Simulation summary

Q: What does DFT (PBEsol) give for cubic perovskite NbCaO3?
A: The average volume per atom is 13 Å3/atom.

Task: estimate the LAK result for InN (F-43m).
Answer: average volume per atom 16 Å3/atom
When InN (P63mc) is measured, the volume is 15.39 Å³/atom (diffraction).

Task: estimate the PET-OMAD-S (machine-learned potential) result for NbTaAg2O6 (R3, No. 146) (under 6 GPa).
Answer: average volume per atom 12 Å3/atom

Q: What does PBE0@PBE give for PtHgF6 (R-3m, No. 166)?
A: The calculated electronic band gap is 4.3 eV.

Q: What does PET-OMat-S (machine-learned potential) give for HfZrSiGe (Pmm2, No. 25) (remark: without LO-TO splitting)?
A: The highest phonon wavenumber at q = 0 (without LO–TO splitting) is 332 cm^-1.

Task: estimate the SevenNet-l3i5 (machine-learned potential) result for CdZrCSe (P3m1).
Answer: frequency of the lowest Γ-point optical mode (negative values denote imaginary frequencies) 69.30 cm^-1

Q: What does DFT (PBE) give for TiHfSi2C4 (P3m1, No. 156) (biaxial ε∥ = +1.5%, (0001) plane)?
A: The strain along the (0001) plane normal is -0.786 %.

Q: What does r2SCAN+rVV10 give for MoTaSe4 (P2/m, No. 10)?
A: The calculated electronic band gap is 0.0 eV.

Q: What does Stillinger-Weber (force field) give for Cd4Zn2S3Se3 (P3m1)?
A: The frequency of the lowest Γ-point optical mode (negative values denote imaginary frequencies) is 39.12 cm^-1.

Task: estimate the DFT (PBEsol) result for ZnMgO2 (P3m1, No. 156) (+2% [0001] uniaxial strain).
Answer: strain energy 1.510 meV/atom and uniaxial stress (tension positive) 2.395 GPa

Task: estimate the DFT (PBE) result for Cu2S (F-43m, No. 216).
Answer: average volume per atom 15 Å3/atom
In experiments on Cu2S (P43212), the volume is 15.02 Å³/atom (diffraction).

Q: What does PET-OMat-S (machine-learned potential) give for B2 CoFe (Pm-3m) (-3.6% biaxial strain in the (001) plane)?
A: The strain energy is 16.70 meV/atom and the half-trace of the in-plane stress tensor (compression negative) is -6.255 GPa.

Task: estimate the DFT (LDA) result for Zr2GeSiO8 (P-4m2, No. 115) (biaxial ε∥ = -1.5%, (100) plane).
Answer: CBM effective mass 0.65 m_e

Task: estimate the DFT (PBE) result for a sheet of GdYBr6 (+1% biaxial strain in its plane).
Answer: conduction band minimum below the vacuum level 5.2 eV

Q: What does DFT (PBE) give for PbSc2 (P63/mmc, No. 194)?
A: The average volume per atom is 24 Å3/atom.

Task: estimate the DFT (r2SCAN) result for Si3GeN4SeO (P1, No. 1) (biaxial ε∥ = +0.75%, (100) plane).
Answer: strain energy 1.538 meV/atom and half-trace of the in-plane stress tensor (compression negative) 2.532 GPa

Task: estimate the DFT (PBEsol) result for Ni2ZnO4 (Imma, No. 74).
Answer: average volume per atom 10 Å3/atom

Q: What does PET-OMAD-S (machine-learned potential) give for Ag2SbPS4 (C2/m, No. 12)?
A: The average volume per atom is 18 Å3/atom.

Q: What does DFT (PBEsol) give for In2W2BC (Amm2, No. 38)?
A: The lattice parameter along the a axis is 2.980 Å, the length of lattice vector b is 3.020 Å, the unit-cell parameter c is 19.35 Å, the mass per unit volume is 11.83 g/cm³ and the ⟨dNN⟩ is 2.333 Å.

Q: What does PBE+D3 give for anatase-type SnO2 (biaxial ε∥ = +2.4%, (001) plane)?
A: The CBM effective mass is 0.24 m_e.
As measured, unstrained SnO2 (rutile, P42/mnm) has an electron mass of 0.24 m_e.

Task: estimate the DFT (PBEsol) result for hcp Ru (P63/mmc, No. 194).
Answer: N(E) within ~0.2 eV of EF 0.791 states/eV per atom and melting point 2687 K
As measured, it has a melting point of 2310 °C (cph).

Q: What does DFT (PBE) give for shandite-type Sn2Co3S2 (spin-unpolarized)?
A: The lattice parameter along the a axis is 5.378 Å, the unit-cell parameter c is 13.18 Å, the mass per unit volume is 7.220 g/cm³ and the ⟨dNN⟩ is 2.311 Å.
As measured, Sn2Co3S2 (rhombohedral, R-3m) has a density of 7.25 g/cm³ (298 K, calculated from X-ray cell). As measured, Sn2Co3S2 (shandite, R-3m) has a = 5.368, c = 13.183 Å (single crystal, hexagonal setting, diffraction).

Q: What does CHGNet 0.3.0 (machine-learned potential) give for Fe4MnB2P (I4/mcm, No. 140) (biaxial ε∥ = -4.5%, (100) plane)?
A: The average volume per atom is 9 Å3/atom.

Task: estimate the PET-OMat-S (machine-learned potential) result for In2PAs (P-4m2, No. 115).
Answer: average volume per atom 28 Å3/atom

Q: What does r2SCAN+D3(BJ) give for In6Se5S (Cm)?
A: The formation energy from the elements is -0.7 eV atom⁻¹.

Q: What does DFT (PBEsol) give for AlInN2 (R-3m, No. 166) (+1% (0001) biaxial strain, out-of-plane dimension fixed)?
A: The static k value is 32.

Q: What does DFT (PBE) give for Ni8FeLaGe4 (Fmm2, No. 42)?
A: The magnetization M is 0.2 μB per atom.

Task: estimate the optB88-vdW result for Cd2STe (R3m, No. 160) (under 0.5 GPa).
Answer: average volume per atom 30 Å3/atom

Task: estimate the DFT (r2SCAN) result for SnRh (P63/mmc, No. 194).
Answer: N(E) within ~0.2 eV of EF 0.356 states/eV per atom and Fermi-surface average of vF 8.091 10⁵ m/s

Q: What does DFT (PBE) give for wurtzite CdTe (P63mc, No. 186) (-0.5% [0001] uniaxial strain)?
A: The average strain perpendicular to the loading direction is 0.139 %.

Task: estimate the MACE-MPA-0 (machine-learned potential) result for Ru2SrBaO6 (Amm2, No. 38).
Answer: frequency of the lowest Γ-point optical mode (negative values denote imaginary frequencies) 79.95 cm^-1

Task: estimate the DFT (r2SCAN) result for HfGeO4 (P4/nbm, No. 125).
Answer: mass per unit volume 8.624 g/cm³, ⟨dNN⟩ 1.853 Å, lattice parameter along the a axis 5.088 Å, unit-cell parameter c 4.688 Å and mean distance d_avg of the 6 nearest atoms from the Hf site 2.186 Å